Simulation summary

β-Mn2V2O7 in #12; PBEsol+U; net magnetic moment μ: 0.91 μB per atom
α-Sr2VO4 in #139; r²SCAN; net magnetic moment μ: 0.14 μB per atom
Co2Pt2Ni in #44; r²SCAN; net magnetic moment μ: 1.06 μB per atom
FeIr4In3 in #123, (001) in-plane biaxial strain of +2.4%; PBEsol+SOC; net magnetic moment μ: 0.53 μB per atom
wolframite-type NiWO4, [010] axis strained uniaxially by +3%; r²SCAN; net magnetic moment μ: 0.33 μB per atom
TiVO4 in #26; r²SCAN; net magnetic moment μ: 0.17 μB per atom
Ta2TiO6 in #12, C2/m ordering, 33% unlike pairs; r²SCAN; net magnetic moment μ: 0.11 μB per atom
Co5Al4Si in #123; r²SCAN; net magnetic moment μ: 0.17 μB per atom
CsNpCuS3 in Cmcm, +3% uniaxial strain along [010]; HSE; net magnetic moment μ: 0.50 μB per atom
spinel CoFe2O4 in Fd-3m, at 6 GPa; GGA-PBEsol (remark: doubtful: two programs disagree under PBEsol); net magnetic moment μ: 0.71 μB per atom [observed: CoFe2O4 (spinel, Fd-3m) at ambient pressure: saturation moment per atom 0.529 μB (0 K)]
Hf2TiVO8 in Pmm2, +1.6% uniaxial strain along [010]; GGA-PBEsol; net magnetic moment μ: 0.08 μB per atom
Fe3CoSi4 in #146; MN15-L; net magnetic moment μ: 0.46 μB per atom
Sc3Fe2Cu6Ni in #166; GGA-PBEsol; net magnetic moment μ: 0.32 μB per atom
full-Heusler MnCo2Si, (001) in-plane biaxial strain of +1.6%; WC; net magnetic moment μ: 1.25 μB per atom [observed: unstrained MnCo2Si (L2_1 full Heusler, Fm-3m): saturation moment per atom 1.268 μB (4 K, neutron diffraction)]
Co2NiAl in #123; GGA-PBEsol; net magnetic moment μ: 0.70 μB per atom
ErZrCo2 in #225, (110) in-plane biaxial strain of -1.5%; GGA-PBEsol; net magnetic moment μ: 0.91 μB per atom